Calculated properties

We ran r²SCAN on Hf$_2$Mn$_3$Ru (space group R$\bar{3}$m) and found that its total magnetic moment per atom is 1.11 μ_B/atom.

When FeCoMn (space group Pnma) (+2% uniaxial strain along [010]) is calculated with HSE12s, the average volume per atom is 10.4 Å^3/atom.

We ran HSE06 on PbCdSe$_2$ (space group P3m1) (at 8 GPa) and found that its volume strain ε$_V$ is -14.95 %.

We ran optPBE-vdW on Co2NiAl4 (space group R-3m) and found that its average volume per atom is 13.1 Å^3/atom.

We ran HSE06 on TiFeNiGa (space group F$\bar{4}$3m) (remark: not the ground state; doubtful: it includes the strain energy of another functional's geometry) and found that its E$_{form}$ is -0.33 eV/atom.

We ran MACE-MPA-0 (machine-learned potential) on Sr$_8$RuPtO$_{12}$ (space group R$\bar{3}$) and found that its average volume per atom is 15.3 Å^3/atom.

We ran r2SCAN+rVV10 on MnSnS4 (space group P2/m) (no spin) and found that its average volume per atom is 18.7 Å^3/atom.

We ran GFN1-xTB (tight binding) on PbTi$_3$O$_7$ (space group P2$_1$/m) (+3% uniaxial strain along [010], other dimensions held) and found that its elastic strain energy is 7.173 meV/atom and its tension-positive uniaxial stress is 6.744 GPa.

We ran mBEEF on V$_2$CoNiSi$_2$ (space group P$\bar{4}$m2) (+1% biaxial strain in the (001) plane) (remark: doubtful) and found that its total magnetic moment per atom is 0.17 μ_B/atom.

When C$_{20}$H$_8$N$_2$S$_4$ (space group P2$_1$) (at 1.5 GPa) is calculated with HSE06+D3(BJ), the calculated band gap is 2.41 eV.

Experiment gives Fe2B (I4/mcm) a saturation moment per atom of 1.28 μB (Al2Cu type, bulk magnetic measurements). We ran LDA on iron hemiboride (space group I4/mcm) and found that its total magnetic moment per atom is 1.04 μ_B/atom.

When calcium fluoride hydride (space group P4/nmm) is calculated with r²SCAN, the average volume per atom is 13.4 Å^3/atom.

When LuBiO$_4$ (space group P2$_1$/c) (+1% uniaxial strain along [001], other dimensions held) is calculated with AK13, the calculated minimum vertical band gap is 1.512 eV.

We ran r²SCAN on Y3Ni3Cd2N2 (space group R-3m) and found that its density is 6.924 g/cc, its ⟨d$_{NN}$⟩ is 2.214 Å, its a-axis length is 6.568 Å, its cell length c is 26.79 Å and its Cd-site bond distance averaged over the first neighbor shell is 2.646 Å.

We ran r²SCAN on Mn$_5$C$_3$ (space group I4/mcm) (remark: doubtful: a missing or small moment may come from starting with too little spin, or none) and found that its density is 7.974 g/cc, its ⟨d$_{NN}$⟩ is 1.933 Å, its a-axis length is 4.877 Å, its cell length c is 10.88 Å and its C-site bond distance averaged over the first neighbor shell is 2.098 Å.

As measured, SbGaCl6 (P21/c) has a volume of 29.48 Å³/atom (diffraction). When SbGaCl$_6$ (space group R$\bar{3}$) is calculated with HSE06, the average volume per atom is 24.9 Å^3/atom.